Computed values

With HISS, we obtain for the (100) face of orthorhombic perovskite YInO3 (slab thickness = 5.8 Å) a theoretical band gap of 4.1 eV. Measurements on bulk YInO3 (P63cm) find a band gap of 3.8 eV (powder, diffuse reflectance edge).

Calculations on the (0001) face of V4Mo3 in R-3m (slab thickness = 6.2 Å) with rMS-RPBEl yield a theoretical band gap of 0.0 eV.

Calculations on a (11-20) slab of La2PtPd (thickness ≈ 8 Å, indexed as {110} in the underlying cubic cell, Y substituted for the outermost La) with HSE06 yield a theoretical band gap of 0.0 eV.

With r2SCAN, we obtain for the (11-20) face of ZrHgS2 in R-3m (slab thickness = 5.4 Å) a theoretical band gap of 0.5 eV.

Calculations on Ga2I3 in P21/c with HSE06 yield a theoretical band gap of 2.8 eV.

Calculations on the (100) face of MgAuZn2 in I-4m2 (slab thickness = 12.2 Å) with HSEsol+SOC yield a theoretical band gap of 0.0 eV.

Calculations on the (110) face of Pt3Au in P4/mmm (slab thickness = 3.9 Å) with r2SCAN yield a theoretical band gap of 0.0 eV.

With HISS, we obtain for the (001) face of RuRh2 in I4/mmm (slab thickness = 22.7 Å) a theoretical band gap of 0.0 eV.

Calculations on a (11-20) slab of AgZnGa (with a thickness of about 9 Å) with r2SCAN yield a theoretical band gap of 0.0 eV.

With SOGGA, we obtain for the (110) surface of Co3Zn in P4/mmm (8.9 Å film) a theoretical band gap of 0.0 eV.

With HSE06+D3(BJ), we obtain for an atomically thin sheet of TaMo2Se6 in Cm (number of layers: 2) a theoretical band gap of 0.0 eV.

With PBEsol+SOC, we obtain for the (100) surface of Fe2RhAu in I4/mmm (5.7 Å film) a theoretical band gap of 0.0 eV.

With LDA, we obtain for La3GeS2 in Immm a theoretical band gap of 0.0 eV.

Calculations on ordered Hg0.25Cd0.75S in Amm2 with r2SCANh yield a theoretical band gap of 1.6 eV.

Calculations on VBiO3 in Pnma with PBEsol yield a theoretical band gap of 0.0 eV.

With HSE06, we obtain for the (101) surface of TaAs2 in I4/mmm (9.5 Å film) a theoretical band gap of 0.0 eV.

Calculations on the (11-20) face of BaSrPBr in R3m (slab thickness = 9.0 Å) with LDA yield a theoretical band gap of 1.0 eV.

Calculations on MgCd5S2Se4 in Cm with PBE0 yield a theoretical band gap of 2.5 eV.

With PBEsol, we obtain for Li3Si in Immm a theoretical band gap of 0.0 eV.

Calculations on the (110) surface of Ti2FeCoSb2 in I-42d (8.3 Å film) with PBEsol+DMFT yield a theoretical band gap of 0.0 eV.

With HSE12s+SOC, we obtain for ThCuPO in P4/nmm a theoretical band gap of 0.0 eV.

Calculations on YHBrI in P63mc with HISS yield a theoretical band gap of 4.5 eV.

Calculations on an atomically thin sheet of Hf4ZrS4Se6 in Cm (number of layers: 2) with HISS yield a theoretical band gap of 1.7 eV.

Calculations on the (100) surface of ThIrSi3 in I4mm (6.4 Å film) with PBEsol yield a theoretical band gap of 0.0 eV. In experiments on bulk ThIrSi3 (tI10, I4mm), the band gap is 0 eV (a metal, no gap).

With HSE06, we obtain for TiSe in P-6m2 a theoretical band gap of 0.0 eV.

Calculations on Sn3GeCSi7 in Cm with MS-PBEl yield a theoretical band gap of 0.0 eV.

With PBEsol, we obtain for the (010) surface of TaRu6Ga5 in Cmmm (12.8 Å film) a theoretical band gap of 0.0 eV.

Calculations on the (110) surface of MgRh2Si in Fm-3m (10.5 Å film) with LDA yield a theoretical band gap of 0.0 eV.

With PBEsol, we obtain for the (110) face of Zr2Ni2In in Cmmm (slab thickness = 11.3 Å) a theoretical band gap of 0.0 eV.

With HISS+SOC, we obtain for the (001) face of Pb2PdCl6 in P21/c (slab thickness = 8.1 Å) a theoretical band gap of 3.8 eV.

With HSE06, we obtain for the (001) surface of Sr2TaN3 in C2/c (6.2 Å film) a theoretical band gap of 2.3 eV.

With MS2, we obtain for Ga2Al2S2TeSe3 in P1 a theoretical band gap of 2.5 eV.